| formula | symmetry | method | result | observed |
|---|---|---|---|---|
| Sc4ZnC2S | No. 187 | DFT (r2SCAN) | DOS(EF) 0.18 per eV per atom | - |
| TaRu2Au | No. 123 | DFT (r2SCAN) | reflectivity (450 nm) 63 %; reflectivity (550 nm) 62 %; reflectivity (633 nm) 60 %; reflectivity (650 nm) 60 % | - |
| CaYPt4In2 | No. 187 | DFT (r2SCAN) | unscreened Drude plasma energy 4.70 eV; lowest principal unscreened plasma frequency 3.98 eV; lowest-energy plasmon 11.62 eV; plasmonic quality factor −ε1/ε2 at 633 nm 0.31; solar absorptance αs (opaque) 37 %; visible light transmittance of a 10 nm film 33 % | - |
| Pd3AgAu4 | No. 12 | DFT (r2SCAN) | average QTAIM charge of Pd 0.01 e; average QTAIM charge of Ag 0.18 e; average QTAIM charge of Au -0.05 e | - |
| NbMn4Rh | No. 216 | DFT (r2SCAN) | DOS(EF) 0.58 per eV per atom | - |
| NiPd5Al2 | Pbam | DFT (r2SCAN) | Vzz(Ni) 4.06 ×10²¹ V/m²; ηQ(Ni) 0.07; absolute value of eQV_zz/h at the nickel nucleus 15.9 MHz; position of the highest-frequency peak in the nickel NQR spectrum 7.96 MHz; Vzz(Al) 0.66 ×10²¹ V/m²; ηQ(Al) 0.16 | - |
| Er2Si2O7 | P21/c | DFT (r2SCAN) | cell volume per atom 13 Å3/atom | volume = 12.69 Å³/atom (diffraction) |
| CaSc2ZrO6 | No. 146 | r2SCAN shifted to the HSE06 gap | refractive index in the long-wavelength limit 1.97; optical permittivity ε_opt 3.86; optical constant n at 589 nm 2.00; double refraction at long wavelengths 0.053; birefringence (λ = 589 nm) 0.057; Abbe number 41 | - |
| C4H6AgN3 | No. 33 | r2SCAN+rVV10 | E_f 0.0 eV per atom | - |
| Mg30MnNbO32 | No. 123 | r2SCAN+U | CBM effective mass 0.37 m0 | - |
| PtInF6 | No. 12 | r2SCAN+rVV10 | magnetization M 0.1 Bohr magnetons per atom | - |
| GdGa2 | No. 191 | DFT (r2SCAN) | DOS(EF) 0.36 per eV per atom | - |
| NiIrCuSn | No. 216 | DFT (r2SCAN) | L* 75; redness (a*) -3; yellowness (b*) 1; CIELAB chroma C* 3 | - |
| NiPt3 | No. 47 | DFT (r2SCAN) | saturation magnetization 0.42 T; DOS spin polarization at EF -50 % | - |
| SrNiIn6 | No. 123 | DFT (r2SCAN) | spectral extent of optical hyperbolicity 0.00 eV; interband ε2 averaged over 800–2500 nm 32 | - |
| Sr5In4Sn | P4/mmm | DFT (r2SCAN) | imaginary dielectric function ε2 (interband only) at 0.5 eV 60; imaginary dielectric function ε2 (interband only) at 0.75 eV 25; imaginary dielectric function ε2 (interband only) at 1 eV 18; imaginary dielectric function ε2 (interband only) at 1.25 eV 17; imaginary dielectric function ε2 (interband only) at 1.5 eV 17; imaginary dielectric function ε2 (interband only) at 2 eV 7.9 | - |